Computed values

DFT (LDA) run on Zr₄PtZn(1 0 0) surface (#12), 21.4 Å thick film finished: work function φ = 4.25 eV
DFT-PBEsol run on Pt₂Si₃(0001) surface (#194), 18.0 Å thick film finished: work function φ = 4.33 eV
DFT-PBE run on LaTe₃, neutral lanthanum-site vacancy (V(La)) in a sheet, 32-atom simulation cell (remark: doubtful) finished: work function φ = 5.08 eV
PBE+D3(BJ) run on NbSe₂ (#194), 2D form, 4 layers thick finished: work function φ = 5.60 eV; vs experiment: NbSe2 (P63/mmc): work function 5.9 eV
DFT (LDA) run on Al₂Cu(112̄0) surface (#164), 4.3 Å thick film (remark: doubtful) finished: work function φ = 4.40 eV
vdW-DF-C09 run on LaCoSi (P4/nmm), (100) surface, 6.1 Å film finished: work function φ = 2.65 eV; vs experiment: LaCoSi (P4/nmm): work function 2.7 eV
DFT-r2SCAN run on B2 RuAl(1 1 0) surface (#221), 4.2 Å thick film finished: work function φ = 4.74 eV
DFT-PBEsol run on SnS₂, bromine dopant on a sulfur site (Br(S)) in a sheet, site fraction 1/24 finished: work function φ = 5.34 eV
DFT (LDA) run on TaNbB₂(0 1 0) surface (#38), 4.9 Å thick film finished: work function φ = 4.33 eV
DFT-PBE run on ZrN (P63/mmc), (10-10) surface, 5.5 Å film finished: work function φ = 3.45 eV; vs experiment: ZrN (Fm-3m): work function 3.9 eV
DFT-PBE run on CoPtAuCu(1 1 0) surface (#25), 8.9 Å thick film finished: work function φ = 5.11 eV
DFT-r2SCAN run on MnFeB₂, (100)-oriented film, slab thickness of about 7 Å, indexed in the ordered cell, Fe atoms nearest the surface replaced with Os finished: work function φ = 4.89 eV